{"formula": "Cd(HCO2)2", "sg": "#44", "xc": "r2SCAN", "atomic volume [Å3/atom]": 12.3}
{"formula": "Bi2 Pb2 Te5", "sg": "#164", "xc": "r²SCAN+rVV10", "atomic volume [Å3/atom]": 35.2}
{"formula": "Mg1 S4 Si1", "sg": "#12", "xc": "r²SCAN+rVV10", "atomic volume [Å3/atom]": 24.1}
{"formula": "Ag2 Ba1 Sb2", "sg": "#139", "xc": "r2SCAN", "atomic volume [Å3/atom]": 27.5}
{"formula": "Bi2Te3 (bismuth(III) telluride)", "sg": "#164", "xc": "r²SCAN+rVV10", "atomic volume [Å3/atom]": 35.7, "measured": "Bi2Te3 (R-3m): volume 33.95 Å³/atom (diffraction)"}
{"formula": "Li2 Sn1 Te4 Zn1", "sg": "#82", "xc": "r2SCAN", "atomic volume [Å3/atom]": 31.6}
{"formula": "Cl20 In4 Li6 Mg5", "sg": "#139", "xc": "r²SCAN+rVV10", "atomic volume [Å3/atom]": 22.3}
{"formula": "alpha-FASnI3", "sg": "#38", "xc": "r²SCAN+rVV10", "atomic volume [Å3/atom]": 21.2, "measured": "volume 21.13 Å³/atom (340 K, diffraction)"}
{"formula": "cubic perovskite cesium tin fluoride", "xc": "r2SCAN", "atomic volume [Å3/atom]": 21.2, "measured": "CsSnF3 (P21/c): volume 22.72 Å³/atom (296 K, diffraction)"}
{"formula": "Sc3IF8", "sg": "Amm2", "xc": "r2SCAN", "atomic volume [Å3/atom]": 19.6}
{"formula": "HTeO2F", "sg": "P212121", "xc": "r²SCAN+D4", "atomic volume [Å3/atom]": 12.8}
{"formula": "YbNi", "sg": "Pm-3m", "xc": "r²SCAN+rVV10", "atomic volume [Å3/atom]": 17.9}
{"formula": "CaMg5TlF", "sg": "P4/nmm", "xc": "r²SCAN+rVV10", "atomic volume [Å3/atom]": 21.6}
{"formula": "Br1 Ca1 Te2", "sg": "#164", "xc": "r²SCAN+rVV10", "atomic volume [Å3/atom]": 32.2}
{"formula": "As2 Tc1 Zr6", "sg": "#189", "xc": "r2SCAN", "atomic volume [Å3/atom]": 19.9}
{"formula": "P4 Pd9 Sb1 Sr1", "sg": "#186", "xc": "r2SCAN", "atomic volume [Å3/atom]": 17.8}
{"formula": "Cl3 Rb4 Sb1 Zn1", "sg": "#31", "xc": "HSE06", "atomic volume [Å3/atom]": 36.9}
{"formula": "Cd1 Mg2 Pb2 Pd5", "sg": "#160", "xc": "r2SCAN", "atomic volume [Å3/atom]": 17.6}
{"formula": "B1 Be4 Sc1", "sg": "#191", "xc": "r2SCAN", "atomic volume [Å3/atom]": 9.7}
{"formula": "hexagonal CsCdCl3", "sg": "P63/mmc", "xc": "r²SCAN+rVV10", "atomic volume [Å3/atom]": 28.9, "measured": "volume 29.21 Å³/atom (diffraction)"}
{"formula": "BaBiO3 (barium bismuthate)", "sg": "#221", "xc": "r2SCAN", "atomic volume [Å3/atom]": 16.7, "measured": "BaBiO3 (C2/m): volume 16.35 Å³/atom (diffraction)"}
{"formula": "Bi2 Cu2 Hg1 S5", "sg": "#160", "xc": "r²SCAN+rVV10", "atomic volume [Å3/atom]": 22.3}
{"formula": "Bi1 Cd1 Na1", "sg": "#216", "xc": "r2SCAN", "atomic volume [Å3/atom]": 28.8}
{"formula": "Bi1 P2 S6 Tl1", "sg": "#4", "xc": "r²SCAN+rVV10", "atomic volume [Å3/atom]": 23.8, "measured": "volume 23.81 Å³/atom (273 K, diffraction)"}